Computed values

[r2SCAN+SOC] CGaTi2 (space group R-3m), (11-20) facet, d_slab = 6.1 Å: computed electronic band gap = 0.00 eV
[HISS] Al2GaP3 (space group C222_1): computed electronic band gap = 2.61 eV
[r2SCAN] AgTiZr, (101)-oriented slab, ≈10 Å thick, Ag → Au substitution at the outermost Ag sites: workfunction = 3.98 eV
[PBEsol] AsF5ORb2 (space group I4mm), (100) facet, d_slab = 8.9 Å: electron affinity = 2.97 eV
[r2SCAN] Ca4PdAu2Ag (space group R-3m), (11-20) surface, 7.6 Å film: surface energy σ = 0.69 J m-2
[r2SCAN] fcc rhodium, substitutional molybdenum, substituted fraction x = 1/27: ΔE_sub = -1.28 eV
[PET-OMAD-S+D3(BJ) (machine-learned potential)] InSSb3SeTe4 (space group Pm): bulk modulus = 46 GPa
[HSE06] NiRh4Si2 (space group R-3m), substitutional germanium on the silicon site, substituted fraction x = 1/8 (remark: doubtful: it includes the strain energy of another functional's geometry): ΔE_sub = 0.82 eV
[HSE06] AgIn3P2Se2 (space group P-4m2), substitutional silicon on the phosphorus site, substituted fraction x = 1/8: computed max. energy gap near EF = 0.756 eV, computed E_LUMO − E_HOMO = 0.000 eV
[r2SCAN+SOC] BaRh2B2 (space group I4/mmm), (101) surface, 7.3 Å film: workfunction = 3.86 eV
[TM] Ag2SnSTe2 (space group Cm), Bi substituting for Te, 1 in 12 (remark: doubtful: it includes the strain energy of another functional's geometry): ΔE_sub = 1.08 eV
[HSE06] O5SiZn2 (space group Cm), substitutional copper on the zinc site, substituted fraction x = 1/8: a-axis length = 7.614 Å, b lattice parameter = 11.21 Å, c = 5.120 Å, average nearest-neighbor distance at the 4-coordinate dopant site = 1.971 Å, per-atom volume change ΔV/V0 = -0.403 %
[r2SCAN] In3ScZr2 (space group Cmmm), (100) facet, d_slab = 6.6 Å: workfunction = 3.85 eV
[LDA] Te6VZr2 (space group C2/m): mean density of states in a window of roughly ±0.2 eV centred on EF = 0.683 states/eV per atom, degree of spin polarisation around EF = 66.49 %, maximum atom-resolved spin moment = 1.674 Bohr magnetons
[HSE06+D3(BJ)] S2Sb2Se (space group R-3m), substitutional arsenic on the selenium site, substituted fraction x = 1/7: computed max. energy gap near EF = 0.867 eV, computed E_LUMO − E_HOMO = 0.000 eV [observed: S2Sb2Se (alloy, Pnma): band gap = 1.42 eV (film, optical transmission)]
[rev-vdW-DF2+U] AlAs2Ga5Sb4 (space group Pmm2), neutral interstitial copper atom, supercell of 24 atoms: computed E_LUMO − E_HOMO = 0.000 eV